With PBEsol ΔSCF, scaled to measurement, we obtain for Ag₂Ca₃Cl₈ (C2/m, monoclinic) a Ce³⁺ 4f→5d_1 excitation energy of 3.68 eV and an E_em(Ce³⁺, 5d → 4f) of 3.44 eV.
Calculations on LaCsP₂S₆ (P2₁/c, monoclinic) with PBEsol ΔSCF, scaled to measurement yield a Ce³⁺ 4f→5d_1 excitation energy of 3.56 eV and an E_em(Ce³⁺, 5d → 4f) of 2.94 eV.
With PBEsol ΔSCF, scaled to measurement, we obtain for Ba₂CaB₂O₆ (C2/m, monoclinic) a Ce³⁺ 4f→5d_1 excitation energy of 3.13 eV and an E_em(Ce³⁺, 5d → 4f) of 2.69 eV.
With r2SCAN+U ΔSCF, scaled to measurement, we obtain for Y₂Si₄CN₆ (P2₁/c, monoclinic) (site: Y1) a Ce³⁺ 4f→5d_1 excitation energy of 2.55 eV and an E_em(Ce³⁺, 5d → 4f) of 2.06 eV.
Calculations on Al₂MgCa₄Si₃O₁₄ (P1, triclinic) (site: Ca1) with r2SCAN+U ΔSCF, scaled to measurement yield a Ce³⁺ 4f→5d_1 excitation energy of 3.46 eV and an E_em(Ce³⁺, 5d → 4f) of 3.13 eV.
Calculations on Ca₃Na₂Cl₈ (R-3m, rhombohedral) with PBEsol ΔSCF, scaled to measurement yield a Ce³⁺ 4f→5d_1 excitation energy of 3.61 eV and an E_em(Ce³⁺, 5d → 4f) of 3.41 eV.
Calculations on LiYSiO4 (P21/c) with r2SCAN+U ΔSCF, scaled to measurement yield a Ce³⁺ 4f→5d_1 excitation energy of 3.80 eV and an E_em(Ce³⁺, 5d → 4f) of 3.26 eV.